At the DFT-r2SCAN level, MgTiZn₂ (Fm3̄m) shows a volume of 16 Å³ per atom.

According to DFT-PBEsol, Ti₄Ir₂Co₄NiPtAl₄ (I4̄2m) has a volume of 13 Å³ per atom.

At the PET-OMat-S (machine-learned potential) level, ZrNbFe2AsP (Pmn21) shows a volume of 14 Å³ per atom.

At the DFT-HSE06 level, YAgSeTe (C2/m) shows a volume of 27 Å³ per atom.

According to DFT-r2SCAN, HgZn2Te3 (Cc) has a volume of 31 Å³ per atom.

At the DFT-r2SCAN level, Sc6PdSi2 (P-62m) shows a volume of 20 Å³ per atom.

According to DFT-PBEsol, Ni₂AuIn₂ (P4/mbm) has a volume of 16 Å³ per atom.

Experimentally, CdGeP2 (I-42d) has a volume of 22.15 Å³/atom (diffraction). According to MS-PBEl, chalcopyrite CdGeP₂ (I4̄2d) has a volume of 23 Å³ per atom.

Experimentally, Al2O3 (R-3c) has a volume of 8.49 Å³/atom (298 K, diffraction). At the DFT-r2SCAN level, Al₂O₃ (C2/c) shows a volume of 12 Å³ per atom.

At the r2SCAN+D3(BJ) level, Ir₃Rh₂Cu₂ (Imm2) shows a volume of 13 Å³ per atom.

According to DFT-PBEsol, Ga₄Te₅Se (P1) has a volume of 30 Å³ per atom.

At the DFT-r2SCAN level, Y₂SbTe (R3̄m) shows a volume of 30 Å³ per atom.